IrTeBr (space group P3m1)
functional: rMGGAC
hole mass (harmonic mean over directions): 1.026 m_e

V5TiSb2 (space group P-4m2)
functional: SG4
formation energy: -0.32 eV/atom

RuMnLaP2 (space group I-4m2)
functional: r2SCAN meta-GGA
lattice constant a: 3.994 Å
lattice constant c: 10.62 Å
density: 6.996 g/cm³
mean distance to the nearest neighbour: 2.461 Å
mean distance from La to its 22 nearest neighbours: 3.450 Å

LiSO3F (space group C2/m), +0.75% biaxial strain in the (001) plane
functional: r2SCAN+D3(BJ)
longest distance from F to its first shell of neighbours: 1.572 Å
strain normal to the (001) plane: -0.354 %

Sc3N2 (space group R-3m)
functional: N12
lowest optical phonon at the zone centre (negative if imaginary): 146.4 cm⁻¹

B2NP (space group Pmn21)
functional: B1WC
theoretical smallest direct gap: 1.661 eV

Zr2CoSi2 (space group C2/m)
functional: GGA-PBEsol
volume: 15.6 Å³/atom

chalcopyrite AlCuS2 (space group I-42d), -3% (110) biaxial strain
functional: HSE06 hybrid DFT
lattice constant a: 5.330 Å
lattice constant c: 10.16 Å
density: 3.563 g/cm³
mean distance to the nearest neighbour: 2.249 Å
shortest distance from Al to its first shell of neighbours: 2.233 Å
longest distance from Al to its first shell of neighbours: 2.251 Å
lab value: unstrained AlCuS2 (chalcopyrite, I-42d): a = 5.333, c = 10.435 Å (single crystal, X-ray powder diffraction), density 3.47 g/cm³

Pb3CdSTe3 (space group Amm2)
functional: GGA-PBEsol
transverse speed of sound in a polycrystal: 1.536 km/s
elastic Debye temperature: 161.2 K

ordered Mg0.5Hg0.5S (space group P-4m2), -1% [100] uniaxial strain
functional: GGA-PBEsol
lowest optical phonon at the zone centre (negative if imaginary): 49.82 cm⁻¹

Al2GaAs3 (space group P6_3mc)
functional: GGA-PBEsol
remark: without LO-TO splitting
highest zone-center phonon: 381 cm-1

Pt7Ru (space group Fm-3m)
functional: GGA-PBEsol
remark: without LO-TO splitting
highest zone-center phonon: 205 cm-1

ZnFeRuY2 (space group Imm2)
functional: r2SCAN meta-GGA
lowest optical phonon at the zone centre (negative if imaginary): 105.6 cm⁻¹

Pt2Rh3Ca2B4 (space group Fmmm)
functional: BEEF-vdW
density of states within about 0.4 eV of the Fermi level: 0.316 states/eV per atom

AlTi6Sb2 (space group P-62m)
functional: GGA-PBEsol
remark: doubtful
resistivity at 300 K: 58.4 μΩ cm

TaPd3 (space group Pmmn)
functional: MACE-MPA-0 (machine-learned potential)
volume: 15.5 Å³/atom
lab value: TaPd3 (I4/mmm): volume 15.01 Å³/atom (diffraction)